SnCdZn2O4 in Pm by MACE-MPA-0 (machine-learned potential) => VRH shear modulus G 12.39 GPa, E_VRH 35.06 GPa, Poisson's ratio (Voigt–Reuss–Hill average) 0.414, longitudinal sound speed in the polycrystalline material 3.751 km s⁻¹, transverse elastic wave velocity in the polycrystal 1.434 km s⁻¹, θD from the mean sound velocity 197.8 K
NaI in Fm-3m by PET-OMAD-S (machine-learned potential) => V/N 32.9 Å^3/atom; vs expt.: volume = 33.90 Å³/atom (diffraction)
AlInN3Sc in Imm2 by PBEsol => E_f -0.98 eV atom⁻¹
ordered SnS0.5Se0.5 in Fd-3m by MS2 (remark: doubtful: it includes the strain energy of another functional's geometry) => energy relative to the R-3m ordering -0.014 meV per atom